DFT results

Li₂ZnIn₂Se₄S [#8] / DFT (PBEsol) / ρ_calc 4.492 g cm⁻³ / mean nearest-neighbor separation 2.438 Å / a 21.21 Å / cell length b 4.088 Å / unit cell dimension c 5.820 Å / cell angle beta (conventional cell) 105.8 degrees
HfPt7 [Fm-3m] / r2SCAN meta-GGA / ρ_calc 20.39 g cm⁻³ / mean nearest-neighbor separation 2.812 Å / a 7.952 Å / mean bond length between the Hf site and its 12 nearest neighbours 2.812 Å
MgGa3O [Pm-3m] / r2SCAN meta-GGA / ρ_calc 4.769 g cm⁻³ / mean nearest-neighbor separation 2.398 Å / a 4.429 Å / mean bond length between the Ga site and its 2 nearest neighbours 2.214 Å
AuInGeO₄ [#82] / DFT (PBEsol) / ρ_calc 7.035 g cm⁻³ / mean nearest-neighbor separation 1.895 Å / a 5.753 Å / mean bond length between the Au site and its 4 nearest neighbours 2.323 Å
MgZn₂S₃ [#156] / r2SCAN meta-GGA / ρ_calc 3.388 g cm⁻³ / mean nearest-neighbor separation 2.348 Å / a 3.868 Å / unit cell dimension c 9.505 Å / mean bond length between the S site and its 4 nearest neighbours 2.371 Å
TiCuZnAl [#216] / r2SCAN meta-GGA / ρ_calc 6.027 g cm⁻³ / mean nearest-neighbor separation 2.632 Å / a 6.078 Å / mean bond length between the Cu site and its 8 nearest neighbours 2.632 Å
rock salt tin monosulfide [#225] / DFT (PBEsol) / ρ_calc 5.297 g cm⁻³ / mean nearest-neighbor separation 2.870 Å / a 5.739 Å / mean bond length between the S site and its 6 nearest neighbours 2.870 Å [observed: a = 5.8 Å (diffraction); SnS (orthorhombic, Pnma): density = 5.22 g/cm³ (298 K)]
Mg₃GeN₃ [#148] / r2SCAN meta-GGA / ρ_calc 3.353 g cm⁻³ / mean nearest-neighbor separation 1.962 Å / a 8.526 Å / unit cell dimension c 8.852 Å / mean bond length between the Mg site and its 4 nearest neighbours 2.143 Å
Sn₃Se₂Te₄ [#164] / rVV10 / ρ_calc 6.211 g cm⁻³ / mean nearest-neighbor separation 3.027 Å / a 4.323 Å / unit cell dimension c 16.92 Å / mean bond length between the Sn site and its 6 nearest neighbours 3.035 Å
KBiF₄ [#141] / r2SCAN meta-GGA / ρ_calc 5.532 g cm⁻³ / mean nearest-neighbor separation 2.435 Å / a 5.903 Å / unit cell dimension c 11.17 Å / mean bond length between the K site and its 8 nearest neighbours 2.639 Å
TaTiB₄ [#51], m/n superlattice, m = 2, n = 2 / r2SCAN meta-GGA / ρ_calc 8.544 g cm⁻³ / mean nearest-neighbor separation 1.965 Å / a 5.306 Å / cell length b 3.256 Å / unit cell dimension c 6.120 Å / Ti–neighbour distance averaged over the 12 closest atoms 2.395 Å
La₃AlC [#221] / r2SCAN meta-GGA / ρ_calc 5.322 g cm⁻³ / mean nearest-neighbor separation 2.826 Å / a 5.219 Å / mean bond length between the C site and its 6 nearest neighbours 2.610 Å
Ag₂LuGaSe₂Te₂ [#5] / HSE06 hybrid DFT / ρ_calc 5.958 g cm⁻³ / mean nearest-neighbor separation 2.586 Å / a 8.775 Å / cell length b 12.37 Å / unit cell dimension c 6.244 Å / cell angle beta (conventional cell) 134.1 degrees
barium trisulfide [#41] / r2SCAN meta-GGA / ρ_calc 3.388 g cm⁻³ / mean nearest-neighbor separation 2.343 Å / a 7.044 Å / cell length b 8.630 Å / unit cell dimension c 7.531 Å / mean bond length between the Ba site and its 9 nearest neighbours 3.305 Å [observed: BaS3 (P-421m): density = 3.94 g/cm³]
ZrV₅ [#65] / DFT (PBEsol) / ρ_calc 6.649 g cm⁻³ / mean nearest-neighbor separation 2.518 Å / a 4.360 Å / cell length b 13.02 Å / unit cell dimension c 3.043 Å / mean bond length between the Zr site and its 14 nearest neighbours 2.889 Å
Ta₂NbCo₆Cu₃ [#71] / DFT (PBEsol) / ρ_calc 11.50 g cm⁻³ / mean nearest-neighbor separation 2.498 Å / a 4.075 Å / cell length b 5.797 Å / unit cell dimension c 12.21 Å / Nb–neighbour distance averaged over the 8 closest atoms 2.500 Å